First-principles data

We ran PET-MAD-S 1.6 (machine-learned potential) on SnCGeSi<sub>5</sub> in Pmm2 (+2.25% shear, axes [001] and [010]) (remark: without LO-TO splitting) and found that its highest phonon wavenumber at q = 0 (without LO–TO splitting) is 668 1/cm.
We ran hybrid DFT (HSE06) on AuGaSe<sub>2</sub> in P4<sub>2</sub>/m (biaxial ε<sub>∥</sub> = -1%, (110) plane) (remark: without LO-TO splitting) and found that its highest phonon wavenumber at q = 0 (without LO–TO splitting) is 292 1/cm.
We ran HSE12s on ScTiN in P-6m2 (in the unit cell of ScZrN) (remark: without LO-TO splitting) and found that its highest phonon wavenumber at q = 0 (without LO–TO splitting) is 570 1/cm.
We ran hybrid DFT (HSE06) on InHgBi<sub>2</sub>Sb<sub>2</sub> in Pm (remark: without LO-TO splitting) and found that its highest phonon wavenumber at q = 0 (without LO–TO splitting) is 125 1/cm.
We ran PET-OMat-S (machine-learned potential) on SrPbCu<sub>2</sub>As<sub>2</sub> in P-3m1 (in the unit cell of SrBaCu<sub>2</sub>As<sub>2</sub>) (remark: without LO-TO splitting) and found that its highest phonon wavenumber at q = 0 (without LO–TO splitting) is 164 1/cm.
When BiSeBr in P2<sub>1</sub>/m (+1.12% shear, axes [010] and [100]) is calculated with rVV10 (remark: without LO-TO splitting), the highest phonon wavenumber at q = 0 (without LO–TO splitting) is 171 1/cm. Experimentally, BiSeBr (Pnma) has a highest zone-centre phonon of 180 cm⁻¹ (film, Raman).
We ran DFT (r2SCAN) on Pt<sub>2</sub>CuGe in Cmmm (remark: without LO-TO splitting) and found that its highest phonon wavenumber at q = 0 (without LO–TO splitting) is 212 1/cm.
We ran LC-ωPBE on LiCuAl<sub>2</sub>Se<sub>4</sub> in I-4 (remark: without LO-TO splitting) and found that its highest phonon wavenumber at q = 0 (without LO–TO splitting) is 403 1/cm.
When Pt2Mo-type VNi<sub>2</sub> in Immm (biaxial ε<sub>∥</sub> = +0.8%, (010) plane) is calculated with MEAM (force field) (remark: doubtful: it relaxed to a cell whose proportions differ from the given one's by over 8%; without LO-TO splitting), the highest phonon wavenumber at q = 0 (without LO–TO splitting) is 380 1/cm.
We ran HSE06+D3(BJ) on ZrSn<sub>3</sub>S<sub>7</sub>Se in P3m1 (+2.25% shear, axes [11-20] and [1-100]) (remark: without LO-TO splitting) and found that its highest phonon wavenumber at q = 0 (without LO–TO splitting) is 373 1/cm.
We ran HSE12 on Ta<sub>3</sub>HfW<sub>2</sub> in P4/mmm (remark: without LO-TO splitting) and found that its highest phonon wavenumber at q = 0 (without LO–TO splitting) is 195 1/cm.
We ran DFT-PBEsol on PB<sub>3</sub>O<sub>6</sub> in C2 (remark: without LO-TO splitting) and found that its highest phonon wavenumber at q = 0 (without LO–TO splitting) is 1458 1/cm.
We ran DFT-PBEsol on Cd<sub>3</sub>Hg<sub>2</sub>Zn<sub>2</sub>S<sub>7</sub> in R3m (remark: without LO-TO splitting) and found that its highest phonon wavenumber at q = 0 (without LO–TO splitting) is 325 1/cm.
When InGaAsBi in P-4m2 is calculated with hybrid DFT (HSE06) (remark: without LO-TO splitting), the highest phonon wavenumber at q = 0 (without LO–TO splitting) is 232 1/cm.
We ran HISS on Cu<sub>3</sub>Sn in P6<sub>3</sub>/mmc (biaxial ε<sub>∥</sub> = +3%, (11-20) plane) (remark: without LO-TO splitting) and found that its highest phonon wavenumber at q = 0 (without LO–TO splitting) is 198 1/cm.
When K2AcScSe4 in P2/m (on the lattice of K2AcYSe4) is calculated with DFT (r2SCAN) (remark: without LO-TO splitting), the highest phonon wavenumber at q = 0 (without LO–TO splitting) is 207 1/cm.
We ran rVV10 on Au<sub>2</sub>SiS<sub>3</sub> in Cmc2<sub>1</sub> (remark: without LO-TO splitting) and found that its highest phonon wavenumber at q = 0 (without LO–TO splitting) is 508 1/cm.
We ran SevenNet-0 (machine-learned potential) on VZn<sub>3</sub> in P6<sub>3</sub>/mmc (remark: without LO-TO splitting) and found that its highest phonon wavenumber at q = 0 (without LO–TO splitting) is 195 1/cm.
We ran DFT-PBEsol on In<sub>7</sub>PAs<sub>6</sub> in R3m ([11-20] axis strained uniaxially by +2%) (remark: without LO-TO splitting) and found that its highest phonon wavenumber at q = 0 (without LO–TO splitting) is 307 1/cm.
When W<sub>3</sub>Fe<sub>5</sub> in P4/mmm (under 4.5 GPa) is calculated with MACE-MPA-0 (machine-learned potential) (remark: without LO-TO splitting), the highest phonon wavenumber at q = 0 (without LO–TO splitting) is 212 1/cm.
When PbZn<sub>4</sub>S<sub>4</sub>Te in R3m is calculated with DFT (r2SCAN) (remark: without LO-TO splitting), the highest phonon wavenumber at q = 0 (without LO–TO splitting) is 336 1/cm.
When VW2 in I4/mmm is calculated with hybrid DFT (HSE06) (remark: without LO-TO splitting), the highest phonon wavenumber at q = 0 (without LO–TO splitting) is 326 1/cm.
We ran DFT-PBEsol on Sn<sub>4</sub>Pb in I4/m (remark: without LO-TO splitting) and found that its highest phonon wavenumber at q = 0 (without LO–TO splitting) is 82 1/cm.
When Lu<sub>2</sub>ZrRh in P4/mmm is calculated with PET-OMat-S (machine-learned potential) (remark: without LO-TO splitting), the highest phonon wavenumber at q = 0 (without LO–TO splitting) is 133 1/cm.
When Li<sub>3</sub>PTeSe<sub>3</sub> in Cm is calculated with MACE-MPA-0 (machine-learned potential) (remark: without LO-TO splitting), the highest phonon wavenumber at q = 0 (without LO–TO splitting) is 395 1/cm.
When ZrTi<sub>2</sub>Se<sub>6</sub> in P-3m1 is calculated with HSE06+D3(BJ) (remark: without LO-TO splitting), the highest phonon wavenumber at q = 0 (without LO–TO splitting) is 332 1/cm.
When ordered Zn<sub>0.25</sub>Hg<sub>0.75</sub>Te in Amm2 is calculated with PET-OMAD-S (machine-learned potential) (remark: without LO-TO splitting), the highest phonon wavenumber at q = 0 (without LO–TO splitting) is 169 1/cm.
When La<sub>3</sub>GaC in Pm-3m (in the unit cell of Gd<sub>3</sub>GaC) is calculated with DFT-PBEsol (remark: without LO-TO splitting), the highest phonon wavenumber at q = 0 (without LO–TO splitting) is 221 1/cm.
When SeOF2 in P1 (at 1 GPa) is calculated with HSE06+D3(BJ) (remark: without LO-TO splitting), the highest phonon wavenumber at q = 0 (without LO–TO splitting) is 1038 1/cm.
When Rb<sub>2</sub>AuInBr<sub>4</sub> in P2/m is calculated with DFT (r2SCAN) (remark: without LO-TO splitting), the highest phonon wavenumber at q = 0 (without LO–TO splitting) is 210 1/cm.
When FeIn<sub>3</sub> in P4<sub>2</sub>/mnm is calculated with DFT (r2SCAN) (remark: without LO-TO splitting), the highest phonon wavenumber at q = 0 (without LO–TO splitting) is 263 1/cm.
When Ga2Sc3N5 in C2/m is calculated with DFT-PBEsol (remark: without LO-TO splitting), the highest phonon wavenumber at q = 0 (without LO–TO splitting) is 661 1/cm.